Calculated properties

Experiment gives NbO2 (I41/a) at ambient pressure a volume of 11.72 Å³/atom (diffraction).
Q: What does DFT-HSE06 give for alpha-NbO2 (space group I41/a) (at 1.5 GPa)?
A: The mean atomic volume is 12 Å3/atom.

Q: What does BEEF-vdW give for cubic Y₂Ni₂O₇ (space group No. 227)?
A: The mean atomic volume is 11 Å3/atom.

When C10H8 (P21/c) is measured, the volume is 9.50 Å³/atom (80 K, diffraction).
Q: What does SevenNet-0+D3(BJ) (machine-learned potential) give for monoclinic C₁₀H₈ (space group No. 14)?
A: The mean atomic volume is 9 Å3/atom.

In the lab, unstrained La2O3 (Ia-3) shows a volume of 18.62 Å³/atom (diffraction).
Task: estimate the PET-OMat-S+D3(BJ) (machine-learned potential) result for La2O3 (space group Pnma) (-0.5% biaxial strain in the (100) plane).
Answer: mean atomic volume 16 Å3/atom

Q: What does MACE-MPA-0 (machine-learned potential) give for tetragonal Mn₂RuGa (space group No. 123) (remark: doubtful: it relaxed to a cell whose proportions differ from the given one's by over 8%)?
A: The mean atomic volume is 14 Å3/atom.

Task: estimate the PET-OMat-S (machine-learned potential) result for rhombohedral Ga₄B₃N₆Sb (space group No. 160).
Answer: mean atomic volume 11 Å3/atom

Task: estimate the DFT-r2SCAN result for tetragonal Pb₃CdS₄ (space group No. 139).
Answer: mean atomic volume 25 Å3/atom

Task: estimate the DFT-PBEsol result for tetragonal CsGeBr₃ (space group No. 123).
Answer: mean atomic volume 33 Å3/atom

In the lab, HfCo2 (Fd-3m) shows a volume of 13.68 Å³/atom (diffraction).
Task: estimate the DFT-PBEsol result for C15 HfCo₂.
Answer: mean atomic volume 13 Å3/atom

When unstrained In2O3 (R-3c) is measured, the volume is 12.61 Å³/atom (diffraction).
Task: estimate the DFT-r2SCAN result for orthorhombic In₂O₃ (space group No. 36) ((001)-plane biaxial strain: +1.5%).
Answer: mean atomic volume 20 Å3/atom

Task: estimate the DFT-HSE06 result for Cd6SnSiNF (space group F-43m).
Answer: mean atomic volume 20 Å3/atom

Q: What does DFT-PBEsol give for orthorhombic Cd₃STe₂ (space group No. 44)?
A: The mean atomic volume is 31 Å3/atom.

Experimentally, unstrained Ag2HgSnSe4 (Pmn21) has a volume of 27.13 Å³/atom (diffraction).
Q: What does DFT-r2SCAN give for orthorhombic Ag₂HgSnSe₄ (space group No. 31) (-1% uniaxial deformation along [001])?
A: The mean atomic volume is 28 Å3/atom.

In experiments on unstrained AuAl2 (Fm-3m), the volume is 18.00 Å³/atom (diffraction).
Q: What does SCAN give for purple plague (AuAl2) (space group Fm-3m) (-2% biaxial strain in the (111) plane)?
A: The mean atomic volume is 17 Å3/atom.

Task: estimate the MACE-MPA-0 (machine-learned potential) result for tetragonal YZrPt₆ (space group No. 123).
Answer: mean atomic volume 17 Å3/atom

Task: estimate the MACE-MPA-0+D3(BJ) (machine-learned potential) result for triclinic C₃H₇PO₂ (space group No. 2) (4 GPa).
Answer: mean atomic volume 9 Å3/atom

Task: estimate the DFT-PBEsol result for Cu4Zn2SnGeSe8 (space group C2) (at 0.5 GPa).
Answer: mean atomic volume 22 Å3/atom

Q: What does TM give for MgIn2Se4 (space group I422) (at 4 GPa)?
A: The mean atomic volume is 23 Å3/atom.

As measured, unstrained GaNbO4 (C2) has a volume of 12.59 Å³/atom (diffraction).
Task: estimate the DFT-r2SCAN result for monoclinic GaNbO₄ (space group No. 12) (-0.75% uniaxial deformation along [100]).
Answer: mean atomic volume 12 Å3/atom

Task: estimate the DFT-PBEsol result for Cu2NbVO6 (space group R3).
Answer: mean atomic volume 10 Å3/atom

Q: What does r2SCAN+D3(BJ) give for trigonal TeAsI (space group No. 156)?
A: The mean atomic volume is 32 Å3/atom.

Q: What does MACE-MPA-0 (machine-learned potential) give for trigonal Ta₂Ti₃C₂N₃ (space group No. 156)?
A: The mean atomic volume is 11 Å3/atom.

Q: What does DFT-PBEsol give for Zr2V2C3N (space group R-3m)?
A: The mean atomic volume is 11 Å3/atom.

Q: What does DFT-HSE06 give for orthorhombic Nb₁₆CuPt (space group No. 65) ((010)-plane biaxial strain: +1.6%)?
A: The mean atomic volume is 18 Å3/atom.